Computed values

Task: estimate the HSE06 result for TiV2NbO8 (space group Cmmm) (+1.2% biaxial strain in the (100) plane).
Answer: net magnetization 0.2 μB per atom

Task: estimate the PBEsol result for Ba2LaO6V (space group C2/m).
Answer: computed band gap 1.6 eV

Q: What does GFN1-xTB (tight binding) give for Ge7Sn (space group P-43m) (remark: without LO-TO splitting)?
A: The highest Γ-point phonon frequency is 230 cm-1.
In experiments on Ge0.875Sn0.125 (alloy, diamond cubic, biaxially strained, Fd-3m), the highest zone-centre phonon is 295 cm⁻¹ (film, 125 K, Raman spectroscopy).

Task: estimate the PBE result for CdI2-type RhTe2.
Answer: ρλ perpendicular to the c-axis 10.99 10⁻¹⁶ Ω m² and ρλ along the c-axis 21.31 10⁻¹⁶ Ω m²

Task: estimate the LAK result for 4H-CSi (-2% uniaxial strain along [11-20]).
Answer: energy difference ΔE with respect to the unstrained lattice 6.935 meV atom⁻¹ and applied uniaxial stress (σ > 0 for tension) -10.71 GPa

Q: What does PBE give for HfO8Zr3 (space group P1)?
A: The computed minimum direct band gap is 3.735 eV.

Q: What does vdW-DF-cx give for Be5Zn (space group P6/mmm)?
A: The density of states N(E) averaged over approximately EF ± 0.2 eV is 0.153 states/eV per atom.

Task: estimate the revPBE result for Ge6NbTa2 (space group C222).
Answer: density of states N(E) averaged over approximately EF ± 0.2 eV 0.400 states/eV per atom